Computed values

Q: What does r²SCAN give for BaNbF6 [Fm-3m]?
A: The D_calc is 2.998 g/cc, the mean nearest-neighbor separation is 2.057 Å, the unit-cell parameter a is 9.137 Å and the average Ba-site bond length (6 nearest neighbors) is 2.587 Å.

Task: estimate the r²SCAN result for InGaSe2 [Imma].
Answer: D_calc 6.142 g/cc, mean nearest-neighbor separation 2.839 Å, unit-cell parameter a 8.063 Å, lattice constant b 11.41 Å and c lattice constant 8.050 Å

Q: What does GGA-PBEsol give for FeV2Si2 [P4/mbm]?
A: The D_calc is 5.784 g/cc, the mean nearest-neighbor separation is 2.349 Å, the unit-cell parameter a is 5.999 Å, the c lattice constant is 3.412 Å and the average V-site bond length (15 nearest neighbors) is 2.767 Å.

Q: What does GGA-PBEsol give for BaSrSn2Cl12 [R-3m]?
A: The D_calc is 2.837 g/cc, the mean nearest-neighbor separation is 2.522 Å, the unit-cell parameter a is 10.90 Å, the c lattice constant is 15.14 Å and the average distance from the Cl site to its first coordination shell is 2.449 Å.

Task: estimate the r²SCAN result for Ge [Im-3m].
Answer: D_calc 6.462 g/cc, mean nearest-neighbor separation 2.894 Å, unit-cell parameter a 3.342 Å and average Ge-site bond length (8 nearest neighbors) 2.894 Å
In the lab, Ge (diamond, Fd-3m) shows a density of 5.32 g/cm³ (298 K).

Task: estimate the r²SCAN result for CsCdGaP2 [C2/m].
Answer: D_calc 4.388 g/cc, mean nearest-neighbor separation 2.694 Å, unit-cell parameter a 13.65 Å, lattice constant b 4.154 Å, c lattice constant 10.19 Å and cell angle beta (conventional cell) 98.74 degrees

Task: estimate the HSE result for Ba2SnSe2S2 [P21/m].
Answer: D_calc 4.551 g/cc, mean nearest-neighbor separation 2.637 Å, unit-cell parameter a 7.266 Å, lattice constant b 7.310 Å, c lattice constant 8.918 Å and cell angle beta (conventional cell) 108.6 degrees

Task: estimate the GGA-PBEsol result for CaCo7O12 [Im-3] (remark: not the ground state).
Answer: D_calc 6.137 g/cc, mean nearest-neighbor separation 1.870 Å, unit-cell parameter a 7.039 Å and average distance from the Co site to its first coordination shell 1.863 Å

Task: estimate the r²SCAN result for PbSi3 [P-4m2].
Answer: D_calc 4.981 g/cc, mean nearest-neighbor separation 2.458 Å, unit-cell parameter a 4.068 Å, c lattice constant 5.871 Å and average Pb-site bond length (4 nearest neighbors) 2.622 Å

Q: What does r²SCAN give for cubic RbCdF3 [Pm-3m]?
A: The D_calc is 4.875 g/cc, the mean nearest-neighbor separation is 2.397 Å, the unit-cell parameter a is 4.428 Å and the average Cd-site bond length (6 nearest neighbors) is 2.214 Å.
Experimentally, it has a density of 4.971 g/cm³ (perovskite (cubic), 298 K, X-ray) and a = 4.398 Å.

Task: estimate the GGA-PBEsol result for SrReTeO6 [P312].
Answer: D_calc 6.249 g/cc, mean nearest-neighbor separation 2.020 Å, unit-cell parameter a 5.422 Å, c lattice constant 5.192 Å and average Re-site bond length (6 nearest neighbors) 1.935 Å

Task: estimate the HSE06+D3 result for C16H4Br4N4 [P-1].
Answer: D_calc 2.385 g/cc, mean nearest-neighbor separation 1.338 Å, unit-cell parameter a 6.039 Å, lattice constant b 6.091 Å, c lattice constant 11.35 Å and average distance from the Br site to its first coordination shell 1.872 Å

Q: What does r²SCAN give for Ag2CdTiSSe3 [Amm2]?
A: The D_calc is 5.182 g/cc, the mean nearest-neighbor separation is 2.444 Å, the unit-cell parameter a is 8.286 Å, the lattice constant b is 8.115 Å, the c lattice constant is 12.29 Å and the average Ti-site bond length (4 nearest neighbors) is 2.407 Å.

Q: What does r²SCAN give for SrTaCl7 [P21/m]?
A: The D_calc is 3.744 g/cc, the mean nearest-neighbor separation is 2.494 Å, the unit-cell parameter a is 6.076 Å, the lattice constant b is 9.467 Å, the c lattice constant is 8.014 Å and the cell angle beta (conventional cell) is 96.12 degrees.

Task: estimate the r²SCAN result for MgFeO2 [P4/mmm].
Answer: D_calc 4.875 g/cc, mean nearest-neighbor separation 2.111 Å, unit-cell parameter a 2.986 Å, c lattice constant 4.284 Å and average Fe-site bond length (4 nearest neighbors) 2.111 Å

Task: estimate the GGA-PBEsol result for Ba2CdUO6 [Fm-3m].
Answer: D_calc 7.535 g/cc, mean nearest-neighbor separation 2.276 Å, unit-cell parameter a 8.598 Å and average Cd-site bond length (6 nearest neighbors) 2.236 Å